crystal; symmetry; case; functional; result; observed
NaBTiO4; I-4; -; PET-OMat-S (machine-learned potential); "Voigt–Reuss–Hill shear modulus 34.46 GPa; Hill-averaged Young's modulus 87.04 GPa; c11 112.3 GPa; c12 27.87 GPa; c13 40.69 GPa; c33 108.4 GPa"; -
Sr2ZrSnO6; C2/m, No. 12; -; r²SCAN; CBM effective mass 0.53 m_e; -
TaCr2S6; C2/m, No. 12; -; r2SCAN+rVV10; average bond length from Cr to its 6 closest atoms 2.379 Å; -
ScNiRh2B2; Cccm, No. 66; -; PET-OMat-S (machine-learned potential); bulk elastic modulus 209 GPa; -
BeZn2S3; Imm2, No. 44; -; DFT-LDA; volume per atom 16.8 Å3/atom; -
SrAgO2; C2/m, No. 12; +1.2% uniaxial strain parallel to [001]; DFT-LDA; volume per atom 14.7 Å3/atom; -
TiSe2; R3m, No. 160; -; r2SCAN+D3(BJ); volume per atom 22.0 Å3/atom; TiSe2 (P-3m1): volume = 21.80 Å³/atom (diffraction)
Ba3Sc4O9; R3; on the lattice of Ba3Y4O9; HSE; calculated E_g^dir 4.894 eV; -